DFT results

1. B2 ruthenium monosilicide (110) surface, 12.4 Å film: DFT-PBEsol vacuum work function 5.01 eV
2. SrH2 (strontium hydride), film with its surfaces parallel to the (111) planes, about 10 Å thick, with Cl for the outermost H: DFT-HSE06 computed lowest direct bandgap 4.506 eV
3. MgCdSSe (11-20) surface in No. 156, 8.4 Å film: HSE06@PBE conduction band minimum below the vacuum level 3.72 eV
4. AuAg3 in No. 166: DFT (LDA) (remark: doubtful: it includes the strain energy of another functional's geometry) formation energy from the elements -0.02 eV per atom
5. NaLaS2 (sodium lanthanum sulfide) in No. 141, (110) surface, 8.1 Å film: DFT-PBEsol conduction band minimum below the vacuum level 2.33 eV
6. ordered In0.5Ga0.5P in No. 156: HSE06@PBE computed lowest direct bandgap 1.412 eV; vs observed: In0.5Ga0.5P (alloy, F-43m): band gap = 1.9 eV (295 K)
7. Ru in Fm-3m, (111) surface, 8.8 Å film: DFT-PBE vacuum work function 4.91 eV; vs observed: Ru (P63/mmc): work function = 4.52 eV (mean of literature values, surface cleanliness less certain)
8. rock-salt MgSe in Fm-3m, (001) surface, 8.2 Å film: SCAN conduction band minimum below the vacuum level 3.16 eV
9. AuNiSb2 (11-20) surface in No. 164, 6.3 Å film: optB88-vdW (remark: doubtful: it includes the strain energy of another functional's geometry) surface energy γ 0.89 J m-2
10. ordered Zr0.5Ti0.5Si2 in No. 13, neutral oxygen interstitial defect (O_i), 36-atom cell, from the pure elements: DFT-PBEsol defect formation energy -1.70 eV
11. Ta3WN4 in No. 187: DFT-PBE lattice constant a 2.940 Å, unit-cell parameter c 11.54 Å
12. Cu4SnP10 in No. 160, germanium substituting for phosphorus (GeP) (site 1 of 4), 1 in 20: DFT-r2SCAN substitutional energy 1.29 eV
13. Mo3ReS5Te2Se in Pm: rev-vdW-DF2 formation energy from the elements -0.62 eV per atom
14. SnGeBiSb3Se8, two-dimensional structure: DFT (LDA) mixing enthalpy ΔH_mix with respect to SnGeBi4Se8 and SnGeSb4Se8 in the same 2D structure 2.032 meV atom⁻¹
15. LuF3 (lutetium fluoride) in No. 164, (11-20) surface, 7.7 Å film: HSE06@PBE computed lowest direct bandgap 9.203 eV
16. Rh (rhodium metal): DFT-PBEsol Poisson's ratio from the Hill-averaged bulk and shear moduli 0.254, v_L (polycrystal) 6.468 km/s, transverse acoustic velocity v_T in polycrystalline form 3.712 km/s, elastic Debye temperature θ_D 515.7 K; vs observed: Poisson's ratio = 0.26 (fcc, 298 K, annealed), longitudinal speed of sound = 6.194 km/s (298 K), transverse speed of sound = 3470 m/s, Debye temperature = 478 K (from elastic constants)
17. Bi2Sb2Se3Te3 in C2/m: MACE-MPA-0 (machine-learned potential) bulk elastic modulus 22 GPa
18. Ti2ReRu in Fm-3m: DFT-PBE density of states within about 0.4 eV of the Fermi energy 0.650 states/eV per atom
19. Ti2Ni2AlP in No. 160, neutral titanium vacancy defect (VTi) (10-fold site), 24-atom cell, from the pure elements: DFT-r2SCAN defect formation energy 4.13 eV
20. ZrTiO4 in P21, (001) surface, 5.1 Å film: DFT-PBE mean nearest-neighbour distance 1.942 Å, slab thickness between the outermost nuclei 4.418 Å, min. internuclear distance 1.904 Å
21. Mg2SnGeO6 in No. 146, neutral tin vacancy defect (VSn), 40-atom cell: r2SCAN+D3(BJ) total spin moment m_s of the cell 4 μ_B, largest on-site spin moment 0.573 μ_B
22. KMo3S3 in No. 176, niobium substituting for molybdenum (NbMo), 1 in 12: DFT-PBE (remark: doubtful: it includes the strain energy of another functional's geometry) substitutional energy -0.46 eV
23. GeSb2SeTe3 in No. 160, two-dimensional structure, 1 layer: DFT-HSE06 computed lowest direct bandgap 0.545 eV
24. SnPtS4 in P2/m: PET-OMat-S+D3(BJ) (machine-learned potential) Hill shear modulus 31.34 GPa, E_VRH 77.17 GPa, Poisson's ratio from the Hill-averaged bulk and shear moduli 0.231
25. bcc chromium (111) surface, 5.7 Å film: AM05 (remark: doubtful) vacuum work function 3.63 eV; vs observed: Cr (α, bcc, Im-3m): work function = 4.5 eV
26. In5GaSb5As in No. 8: AM05 formation energy from the elements -0.10 eV per atom
27. NaLiS3 in No. 36: DFT-PBE (remark: doubtful) CBM effective mass 0.43 m_e
28. Co2HfSi2 (100) surface in No. 139, 7.4 Å film: DFT-PBEsol density of states within about 0.2 eV of the Fermi energy 0.974 states/eV per atom
29. LiAuSn in P63/mmc, (10-10) surface, 12.3 Å film: DFT-PBE vacuum work function 4.62 eV
30. Sn2GeSi11C2 in No. 8: MACE-MPA-0 (machine-learned potential) bulk elastic modulus 65 GPa
31. AlNbO4 (aluminum niobate) in No. 65, (010) surface, 9.9 Å film: MACE-MPA-0 (machine-learned potential) surface energy γ 0.42 J m-2
32. K2BiAsSnS6 in P3: MACE-MPA-0 (machine-learned potential) bulk elastic modulus 26 GPa